DFT results

Formula	Space group	System	Functional	Theoretical band gap [eV]	measured
Sc5PtAu4	P4/mmm	-	DFT (PBEsol)	0.00	-
Cu10AlZn3Ga2	Amm2	-	DFT (PBEsol)	0.00	-
Nb5Ru3	Cmmm	-	r2SCAN meta-GGA	0.00	-
FrAuSe(100) surface	Cmcm	d_slab = 7.3 Å	HSE06 hybrid DFT	2.46	-
Au2Rh2Ge2Se7S	Cm	-	HSE06 hybrid DFT	0.71	-
Zr8Au	I4/mmm	-	HISS	0.00	-
La2AuGe	-	(110)-oriented slab, ~10 Å thick, indexed on the ordered crystal's axes, outermost La replaced by Lu	HSEsol	0.00	-
Ba2SrS3(10-10) surface	P-3m1	d_slab = 3.8 Å	HSE06 hybrid DFT	2.23	-
TiSe2	R-3m	sheet, 2 layers	N12	0.00	TiSe2 (single layer, (1x1) normal phase, P-3m1): band gap = 0.1 eV (monolayer, film, 300 K, ARPES)
Pb6Se5(010) surface	C2/m	d_slab = 12.6 Å	HSE06 hybrid DFT	0.49	-
Cs5CuBi2	R-3m	(11-20) surface, 12.9 Å film	r2SCAN meta-GGA	0.48	-
IrCu	-	(110)-oriented slab, ~8 Å thick ({110} of the parent tetragonal lattice), outermost Cu replaced by Ag	HSE06 hybrid DFT	0.00	-
CeRuSn(010) surface	C2/m	d_slab = 4.8 Å	r2SCAN meta-GGA	0.00	-
Al4ZrSiO10	Amm2	-	optB86b-vdW	4.64	-
InCu3O2	Cmce	(110) surface, 11.4 Å film	HSE06 hybrid DFT	0.93	-
V2WMo2	R-3m	-	DFT-LDA	0.00	-